compound; space group; case; method; remark; result; measured
Cu2SiO3; Cmc21; biaxial ε_∥ = -0.8%, (100) plane; CAM-B3LYP; -; computed energy band gap 6.1 eV; -
Cu2TlGaS4; I-4; -; PBEsol; -; formation energy -0.4 eV/atom; -
Zr2In; I4/mmm; -; SG4; -; formation energy -0.3 eV/atom; -
Hg2OS; Cm; -; LDA; doubtful: it includes the strain energy of another functional's geometry; formation energy -0.3 eV/atom; -
Ga3BAsSb2P; Pm; -; HSE06; -; atomic volume 22 Å3/atom; -
Al2InGa2As5; Cm; (010) plane strained biaxially by +2.4%, remaining dimensions unchanged; r2SCAN; -; "E(ε) − E(0) 14.08 meV per atom; avg. in-plane stress (+ = tension) 3.739 GPa"; -
CaAgLaGa; F-43m; -; r2SCAN; -; electrical resistivity at 300 K 40 uOhm cm; -
Ag2ZnGeSeTe3; Cm; on the lattice of Ag2CdGeSeTe3; PET-MAD-S 1.6 (machine-learned potential); -; lowest q = 0 optical phonon frequency ν_opt (minus sign if imaginary) 45.54 cm-1; -
B2 PdAl; Pm-3m; +1.2% biaxial strain in the (001) plane; HSE06; doubtful: the k-mesh, or the interpolation on it, may be too coarse; lowest q = 0 optical phonon frequency ν_opt (minus sign if imaginary) 220.4 cm-1; -
Ga4C3; R-3m; biaxial ε_∥ = +0.8%, (0001) plane; HSE06; without LO-TO splitting; highest phonon wavenumber at q = 0 (without LO–TO splitting) 705 cm-1; -
WC-type MoN; P-6m2; -; LDA; -; atomic volume 10 Å3/atom; MoN (P63mc): volume = 10.01 Å³/atom (diffraction)
MgMnC2O6; R-3; biaxial ε_∥ = -1.5%, (10-10) plane; HSE06; without LO-TO splitting; highest phonon wavenumber at q = 0 (without LO–TO splitting) 1496 cm-1; -